| Crystal | Space group | Case | observed | Method | Remark | Highest zone-center phonon frequency [cm-1] |
|---|---|---|---|---|---|---|
| InF$_{3}$ | R$\bar{3}$c | - | - | PBE | without LO-TO splitting | 569 |
| Al2Mo | Fm-3m | - | - | PBEsol | without LO-TO splitting | 282 |
| SrAu$_{2}$ | P6/mmm | -1.5% biaxial strain in the (0001) plane, other dimensions held | - | r²SCAN | without LO-TO splitting | 136 |
| CuAu-ordered Ga2SbAs | P-4m2 | - | - | r²SCAN | without LO-TO splitting | 245 |
| MoAg | Cmmm | +1.5% shear strain between [010] and [100] | - | PBEsol | without LO-TO splitting | 211 |
| rock salt TiC | Fm$\bar{3}$m | - | - | PBE | without LO-TO splitting | 514 |
| 3R-MoS$_{2}$ | R3m | at 1 GPa | MoS2 (P63/mmc) at ambient pressure: highest zone-centre phonon 470 cm⁻¹ (300 K, infrared reflectivity) | GFN1-xTB (tight binding) | doubtful: it relaxed to a cell whose proportions differ from the given one's by over 8%; without LO-TO splitting | 407 |
| GaAl$_{2}$N$_{3}$ | Immm | - | - | PET-MAD-S 1.6 (machine-learned potential) | without LO-TO splitting | 649 |
| Bi$_{2}$Te$_{3}$ | - | ultrathin sheet | - | SevenNet-l3i5 (machine-learned potential) | without LO-TO splitting | 139 |
| NiCu4Al2 | R3m | - | - | EAM (force field) | doubtful: it relaxed to a cell whose proportions differ from the given one's by over 8%; without LO-TO splitting | 278 |
| BaPbHf$_{2}$O$_{6}$ | P4/mmm | - | - | SevenNet-0 (machine-learned potential) | without LO-TO splitting | 730 |
| MgSn$_{3}$O$_{4}$ | Cm | +2.4% uniaxial strain along [001], other dimensions held | - | SevenNet-l3i5+D3(BJ) (machine-learned potential) | doubtful: it relaxed to a cell whose proportions differ from the given one's by over 8%; without LO-TO splitting | 460 |
| GaAlN2 | P3m1 | -0.5% uniaxial strain along [1-100] | - | PBEsol | without LO-TO splitting | 701 |
| In2BP2As | Imm2 | - | - | PBEsol | without LO-TO splitting | 698 |
| Zn$_{4}$SnSiO$_{8}$ | I$\bar{4}$ | -1.5% biaxial strain in the (110) plane | - | r²SCAN | without LO-TO splitting | 886 |
| Hf$_{2}$CoIr$_{3}$Si$_{4}$ | C222 | - | - | MACE-MPA-0 (machine-learned potential) | without LO-TO splitting | 509 |